Calculations on scandium aluminum oxide (Sc3AlO6) [R3] with MACE-MPA-0 (machine-learned potential) yield an elastic stiffness coefficient c44 of 90.75 GPa, a Hill-averaged Poisson ratio of 0.284, a speed of sound (longitudinal, polycrystalline) of 8.767 km/s, a vt (polycrystal) of 4.817 km/s and a ΘD (elastic) of 717.4 K.
Calculations on ordered Si0.5Ge0.5 [R-3m] (on the lattice of SiSn) with GFN1-xTB (tight binding) yield an elastic stiffness coefficient c44 of 26.67 GPa.
With PET-OMat-S (machine-learned potential), we obtain for intermetallic CuSn [P63/mmc] (on the lattice of AuSn) an elastic stiffness coefficient c44 of 15.39 GPa, a Hill-averaged Poisson ratio of 0.297, a speed of sound (longitudinal, polycrystalline) of 3.023 km/s, a vt (polycrystal) of 1.623 km/s and a ΘD (elastic) of 187.4 K.
Calculations on ordered MnSe0.5Te0.5 [P-6m2] with PET-OMat-S (machine-learned potential) yield an elastic stiffness coefficient c44 of 21.29 GPa.
With MACE-MPA-0 (machine-learned potential), we obtain for Sc2SSe2 [P-6m2] an elastic stiffness coefficient c44 of 10.25 GPa.
With MACE-MPA-0 (machine-learned potential), we obtain for strontium niobium tin oxide (Sr2NbSnO6) [P4/mmm] an elastic stiffness coefficient c44 of 59.08 GPa, a Hill-averaged Poisson ratio of 0.269, a speed of sound (longitudinal, polycrystalline) of 6.288 km/s, a vt (polycrystal) of 3.534 km/s and a ΘD (elastic) of 487.0 K.
Calculations on CdZn3SeTe3 [P3m1] with MACE-MPA-0 (machine-learned potential) yield an elastic stiffness coefficient c44 of 15.30 GPa, a Hill-averaged Poisson ratio of 0.319, a speed of sound (longitudinal, polycrystalline) of 3.573 km/s, a vt (polycrystal) of 1.841 km/s and a ΘD (elastic) of 197.4 K.
Calculations on tin lead silicide (Sn2Pb5Si) [R3m] with PET-OMAD-S (machine-learned potential) yield an elastic stiffness coefficient c44 of 10.63 GPa, a Hill-averaged Poisson ratio of 0.342, a speed of sound (longitudinal, polycrystalline) of 2.578 km/s, a vt (polycrystal) of 1.264 km/s and a ΘD (elastic) of 127.2 K.
Calculations on fluorite-type PtSn2 [Fm-3m] with r2SCAN yield an elastic stiffness coefficient c44 of 24.43 GPa, a Hill-averaged Poisson ratio of 0.379 and a speed of sound (longitudinal, polycrystalline) of 3.671 km/s.
Calculations on niobium nickel silicide (NbNiSi) [F-43m] with AM05 yield an elastic stiffness coefficient c44 of 81.33 GPa, a Hill-averaged Poisson ratio of 0.319, a speed of sound (longitudinal, polycrystalline) of 6.648 km/s, a vt (polycrystal) of 3.430 km/s and a ΘD (elastic) of 466.3 K.
With r2SCAN, we obtain for rock-salt thorium monocarbide [Fm-3m] an elastic stiffness coefficient c44 of 85.41 GPa, a Hill-averaged Poisson ratio of 0.264, a speed of sound (longitudinal, polycrystalline) of 4.792 km/s, a vt (polycrystal) of 2.713 km/s and a ΘD (elastic) of 335.0 K. Measurements on ThC (Fm-3m) find a Debye temperature of 262 K (calorimetric, heat capacity).
Calculations on scandium indium gallium oxide (ScIn2GaO6) [R3] with MACE-MPA-0 (machine-learned potential) yield an elastic stiffness coefficient c44 of 65.08 GPa, a Hill-averaged Poisson ratio of 0.316, a speed of sound (longitudinal, polycrystalline) of 6.452 km/s, a vt (polycrystal) of 3.349 km/s and a ΘD (elastic) of 486.3 K.
Calculations on Al2NP [P3m1] with PET-OMat-S (machine-learned potential) yield an elastic stiffness coefficient c44 of 53.13 GPa.
Calculations on AgPS2 [R-3] with PET-MAD-S 1.6 (machine-learned potential) yield an elastic stiffness coefficient c44 of 13.78 GPa, a Hill-averaged Poisson ratio of 0.328, a speed of sound (longitudinal, polycrystalline) of 3.564 km/s, a vt (polycrystal) of 1.804 km/s and a ΘD (elastic) of 216.5 K.
With SevenNet-0 (machine-learned potential), we obtain for intermetallic Ni2CuInBi [P3m1] an elastic stiffness coefficient c44 of 18.66 GPa, a Hill-averaged Poisson ratio of 0.401, a speed of sound (longitudinal, polycrystalline) of 3.130 km/s, a vt (polycrystal) of 1.275 km/s and a ΘD (elastic) of 165.9 K.
Calculations on Pt [Fm-3m] with r2SCAN yield an elastic stiffness coefficient c44 of 55.74 GPa, a Hill-averaged Poisson ratio of 0.414, a speed of sound (longitudinal, polycrystalline) of 3.963 km/s, a vt (polycrystal) of 1.518 km/s and a ΘD (elastic) of 206.0 K. Experimentally, it has a C44 of 76.5 GPa (fcc), a Poisson's ratio of 0.39, a longitudinal speed of sound of 3.96 km/s (298 K), a transverse speed of sound of 1.73 km/s (293 K) and a Debye temperature of 230 K (approximate value).